Simulation summary

Zn2SnGeN4 (Pc)
functional: PET-OMat-S+D3(BJ) (machine-learned potential)
cell volume per atom: 12.5 A^3/atom

Cr6PAs5 (R32)
functional: PBEsol
cell volume per atom: 15.0 A^3/atom

iridium monosilicide (IrSi) (P213)
functional: CHGNet 0.3.0 (machine-learned potential)
cell volume per atom: 13.6 A^3/atom
experimental value: IrSi (Pnma): volume 13.99 Å³/atom (diffraction)

ordered In0.5Al0.5Sb (R3m)
functional: PBEsol
cell volume per atom: 31.9 A^3/atom